Simulation summary

V2TaAsS6 (Cm), 2D slab, 1 ML by PBE+D3(BJ) => ΔHf -0.72 eV per atom
ordered AlAs0.75P0.25 (P-43m) by PET-OMAD-S+D3(BJ) (machine-learned potential) => ΔHf -0.39 eV per atom
PtPdNi2SiGe3 (Pm) by BLYP => ΔHf -0.24 eV per atom
In2CO (P3m1) by PW91 (remark: doubtful: it includes the strain energy of another functional's geometry) => ΔHf -0.10 eV per atom
rocksalt lead telluride (Fm-3m) by r2SCAN+rVV10 (remark: doubtful: it includes the strain energy of another functional's geometry) => ΔHf -0.50 eV per atom [experiment: formation enthalpy -70.6 kJ/mol (at 298 K)]
Co4HfZrGe4 (Cmmm) by WC => ΔHf -0.45 eV per atom
Na3I2Br (P-6m2) by r2SCAN+D4 (remark: doubtful: it includes the strain energy of another functional's geometry) => ΔHf -1.70 eV per atom
AuCuSnBi (P3m1) by PET-OMat-S (machine-learned potential) => ΔHf -0.04 eV per atom
TiMoN2 (P-6m2) by DFT-PBE (remark: doubtful: it includes the strain energy of another functional's geometry) => ΔHf -1.08 eV per atom
ordered Ta0.5Nb0.5P (Cm) by MACE-MPA-0 (machine-learned potential) => ΔHf -0.92 eV per atom
K2Na2AsCl (Pmn2_1) by DFT-r2SCAN (remark: doubtful: it includes the strain energy of another functional's geometry) => ΔHf -1.00 eV per atom
W2MoGeSi5 (Fmm2) by PET-MAD-S 1.6 (machine-learned potential) => ΔHf -0.28 eV per atom
In2Al2As3Sb (Amm2) by DFT (LDA) => ΔHf -0.25 eV per atom
rocksalt tin selenide by DFT (LDA) => ΔHf -0.39 eV per atom [experiment: SnSe (Pnma): formation enthalpy -21.7 kcal/mol (298 K, hot-zone calorimetry)]
Na5LiC6 (Imm2) by optB88-vdW (remark: doubtful: it includes the strain energy of another functional's geometry) => ΔHf 0.04 eV per atom
TiPtTe4 (C2/m) by PBE+D3(BJ) => ΔHf -0.43 eV per atom
NaTiNBr (R3m) by LAK (remark: doubtful: it includes the strain energy of another functional's geometry) => ΔHf -1.20 eV per atom
Ba2Mg3Zr2Co2 (P2/m) by PET-OMat-S (machine-learned potential) => ΔHf 0.11 eV per atom
ordered Sn0.125Si0.875C (Cm) by DFT (LDA) => ΔHf -0.06 eV per atom
TiRhCoAl (P4mm) by DFT-PBEsol => ΔHf -0.75 eV per atom
NaLaZr2O6 (I-42m) by MACE-MPA-0 (machine-learned potential) => ΔHf -3.27 eV per atom
Li2La2Si3 (Cmcm) by PET-MAD-S 1.6 (machine-learned potential) => ΔHf -0.69 eV per atom
RuCoPtNi (P4mm) by DFT-r2SCAN (remark: doubtful: it includes the strain energy of another functional's geometry) => ΔHf 0.07 eV per atom
Ti2Zn5Rh (I4/mmm) by DFT-PBE => ΔHf -0.34 eV per atom